DD-RSH-CAM run on trigonal zinc oxide (ZnO) (space group P3m1, #156), +2.4% biaxial strain in the (0001) plane, other dimensions held finished: theoretical Eg (direct) = 3.608 eV [observed: unstrained ZnO (P63mc): band gap 3.4 eV]
GAM run on orthorhombic ordered Mg0.25Zn0.75Se0.75Te0.25 (space group Amm2, #38), +3% biaxial strain in the (001) plane finished: theoretical Eg (direct) = 1.026 eV
DFT-HSE06 run on cubic magnesium tin fluoride (MgSnF6) (space group Fm-3m, #225) finished: theoretical Eg (direct) = 7.559 eV
DFT-HSE06 run on tetragonal beryllium zinc tin arsenide (BeZnSn2As4) (space group I-4, #82) finished: theoretical Eg (direct) = 1.164 eV
TPSS run on tetragonal platinum sulfide (PtS) (space group P4_2/mmc, #131) finished: theoretical Eg (direct) = 0.621 eV [observed: band gap 1.4 eV (powder, diffuse reflectance)]
evGW0@r2SCAN run on BaZnOSe (space group P63mc), on the lattice of BaZnOS finished: theoretical Eg (direct) = 3.933 eV
DFT-r2SCAN run on Be2Zn2Se3Te (space group R3m) finished: theoretical Eg (direct) = 1.509 eV
r2SCANh run on ZnN2F2 (space group C2/m), at 2 GPa finished: theoretical Eg (direct) = 6.809 eV
DFT-HSE06 run on rhombohedral ordered In0.5Ga0.5P0.75As0.25 (space group R3m, #160) finished: theoretical Eg (direct) = 1.039 eV
DFT-HSE06 run on La6Cu2SiGeSe14 (space group P3), -3.6% uniaxial strain along [1-100] finished: theoretical Eg (direct) = 2.358 eV, ΔE vs. the undeformed cell = 8.298 meV/atom, uniaxial stress (tension positive) = -2.850 GPa
DFT-HSE06 run on rhombohedral magnesium oxide (MgO) (space group R3m, #160), on the lattice of ZnO finished: theoretical Eg (direct) = 5.246 eV [observed: unstrained MgO (Fm-3m): band gap 7.83 eV]
SCAN0 run on TiO2(B) finished: theoretical Eg (direct) = 5.669 eV [observed: TiO2 (anatase, I41/amd): smallest direct gap 3.5 eV]